Calculated properties

| Formula | Symmetry | System | experimental value | Method | Remark | Result |
|---|---|---|---|---|---|---|
| Cd3Mn2Te5 | #166 | opposite spins on successive (10-10) layers | - | PBEsol | - | electronic density of states near the Fermi level (within about 0.4 eV) 0.372 states/eV per atom; largest atomic spin magnetic moment 3.978 μB; total energy relative to the ferromagnetically initialized calculation -18.50 meV per Mn atom |
| CdHgCu4Si2Se8 | Pm | - | - | PBEsol | - | mean Hg-site bond distance (CN = 4) 2.672 Å |
| Ti2TaAl3 | #47 | biaxial ε_∥ = +1%, (100) plane | - | revTPSS | - | electronic density of states near the Fermi level (within about 0.2 eV) 0.632 states/eV per atom |
| half-Heusler TiNiSn | F-43m | +2.25% biaxial strain in the (001) plane, other dimensions held | unstrained TiNiSn (F-43m): highest zone-centre phonon = 255 cm⁻¹ (Raman spectroscopy) | SevenNet-0+D3(BJ) (machine-learned potential) | without LO-TO splitting | top zone-centre optical mode 209 cm^-1 |
| graphite (C) | P63/mmc | +1.12% shear strain between [1-100] and [11-20] | - | GFN1-xTB (tight binding) | - | lowest optical phonon frequency at Γ (imaginary shown as negative) 21.08 cm^-1 |
| Li4OS | P-43m | - | - | PBE | doubtful: the cell is unstable against strain in DFT | elastic stiffness c11 31.59 GPa; elastic stiffness c12 32.54 GPa; elastic stiffness c44 -98.78 GPa |
| InGaTe3 | #155 | - | - | HSE06+D3(BJ)-ATM | - | calculated band gap E_g 0.00 eV |
| InAlAsP | #156 | - | - | LDA | - | lowest optical phonon frequency at Γ (imaginary shown as negative) 59.86 cm^-1 |